Within GW (G0W0 from r2SCAN), CsLi2As (space group R-3m) is found to have a calculated E_gap of 1.57 eV.

Within HSE, SnGe5C2 (space group R3m) (+0.75% biaxial strain in the (0001) plane) is found to have a calculated E_gap of 0.00 eV.

Cu2Al2SeSTe2 (space group C2) was studied in HSE, where its calculated E_gap equals 1.87 eV.

Within HSEsol, tetragonal O (oxygen) (space group P42/mnm, no. 136) is found to have a calculated E_gap of 3.83 eV.

Within DSH, tetragonal ordered NaMgP0.5As0.5 (space group P4mm, no. 99) is found to have a calculated E_gap of 2.29 eV.

Mg3Rh2CuIn3 (space group P-62m) was studied in HSE, where its calculated E_gap equals 0.00 eV.

monoclinic Sn3S2I2 (space group C2/m, no. 12) was studied in DFT-LDA, where its calculated E_gap equals 0.61 eV.

hexagonal BaPt3Cu2 (space group P6/mmm, no. 191) was studied in HSE, where its calculated E_gap equals 0.00 eV.

Within AM05, monoclinic SrGeAs2O8 (space group C2/m, no. 12) (lattice parameters set to SrGeP2O8 values) is found to have a calculated E_gap of 3.36 eV.

tetragonal TaRhCoZn (space group I-4m2, no. 119) (20 GPa) was studied in DFT-LDA, where its calculated E_gap equals 0.00 eV.

Within HSE, hexagonal Fe3GaZn2 (space group P6/mmm, no. 191) (remark: not the ground state) is found to have a calculated E_gap of 0.00 eV.

Within r²SCAN, tetragonal FeO (iron(II) oxide) (space group P42/mmc, no. 131) (remark: not the ground state; doubtful: the cell isn't fully relaxed) is found to have a calculated E_gap of 0.00 eV.

In experiments on MoTe2 (2H, P63/mmc), the band gap is 0.88 eV (300 K, infrared measurement at ambient conditions). Within MN15-L, 3R-molybdenum ditelluride (space group R3m, no. 160) is found to have a calculated E_gap of 0.90 eV.

hexagonal Hf2OS (space group P63/mmc, no. 194) (lattice parameters set to Hf2CS values) was studied in PBEsol+SOC, where its calculated E_gap equals 0.00 eV.

As measured, LiZnP (F-43m) has a band gap of 2.04 eV (optical measurement at room temperature). Within DD-RSH-CAM, LiZnP (space group F-43m) is found to have a calculated E_gap of 1.93 eV.

Within HSE12s, rhombohedral B2AsSb (space group R3m, no. 160) (ε_[1-100] = -1.5%, uniaxial) is found to have a calculated E_gap of 0.96 eV.

monoclinic ordered HfS1.5Se0.5 (space group Pm, no. 6) ((100) in-plane biaxial strain of -1.5%) was studied in CAM-B3LYP, where its calculated E_gap equals 3.92 eV.

Within B1WC, orthorhombic AgAsSe (space group Pnma, no. 62) (remark: doubtful: the k-points may have missed a band edge, or a crossing of bands) is found to have a calculated E_gap of 0.18 eV.

Nb3Te2 (space group I4/mmm) (-2% biaxial strain in the (001) plane) was studied in LDA (VWN), where its calculated E_gap equals 0.00 eV.

Within B3PW91, HfGeO4 (space group I41/a) is found to have a calculated E_gap of 6.40 eV.

In experiments on unstrained CoSn (P6/mmm), the band gap is 0 eV (metallic, no gap). monoclinic CoSn (space group P21/m, no. 11) (lattice parameters set to AuSn values) was studied in AM05, where its calculated E_gap equals 0.00 eV.

Within DD-RSH-CAM, Bi4Se3O4 (space group Amm2) (-3.6% biaxial strain in the (010) plane) is found to have a calculated E_gap of 0.90 eV.

WPt3Zn2 (space group P4/mmm) was studied in HSE, where its calculated E_gap equals 0.00 eV.

Within HISS, rhombohedral Ti3Te2Se (space group R32, no. 155) is found to have a calculated E_gap of 0.00 eV.

trigonal K6OTe2 (space group P-3m1, no. 164) was studied in HSE, where its calculated E_gap equals 2.58 eV.

orthorhombic Ga2GeO5 (space group Cmcm, no. 63) was studied in HSE, where its calculated E_gap equals 4.57 eV.

Within HSE, orthorhombic MgYZn4 (space group Immm, no. 71) is found to have a calculated E_gap of 0.00 eV.

Within HISS+SOC, La2Rh3Ni (space group R-3m) is found to have a calculated E_gap of 0.00 eV.

orthorhombic Sc2ZrN2 (space group Immm, no. 71) was studied in HISS, where its calculated E_gap equals 0.00 eV.

Within GGA-PBEsol, rhombohedral CsLi2AsBr6 (space group R-3, no. 148) is found to have a calculated E_gap of 3.09 eV.

Within GGA-PBEsol, triclinic Rb2InBiBrCl5 (space group P1, no. 1) is found to have a calculated E_gap of 1.64 eV.

When unstrained RuAl (Pm-3m) is measured, the band gap is 0 eV (metallic, no gap). CsCl-type ruthenium aluminide ((110) in-plane biaxial strain of -1%) was studied in r2SCAN-L, where its calculated E_gap equals 0.00 eV.